Computed values

Compound  Space group  System  Theory  Calculated electronic band gap [eV]  experimental value
tetragonal CdMg2Ti  P4/mmm  -  HSE12+SOC  0.00  -
SrO2  Pnma  +1.6% biaxial strain in the (001) plane  TPSSh  4.07  -
Sc2Co4SnGe  P4/nmm  on the lattice of Sc2Ir4SnGe  HISS  0.00  -
tetragonal O4Rb3Tc  I-42m  +2% strain along [100], no Poisson relaxation  HSE06 hybrid DFT  2.23  -
wurtzite CdTe  P63mc  -  r2SCAN meta-GGA  1.20  CdTe (P63mc): band gap = 1.47 eV (film, UV-Vis absorption)
tetragonal In3NiSc4  P4/mmm  AFM, alternating (100) planes  r2SCAN meta-GGA  0.00  -
monoclinic I4InO12Rb  C2  -0.5% (001) biaxial strain  HSE06 hybrid DFT  4.55  -
orthorhombic CoFe3Ni7Pt  Pmmm  -  AM05  0.00  -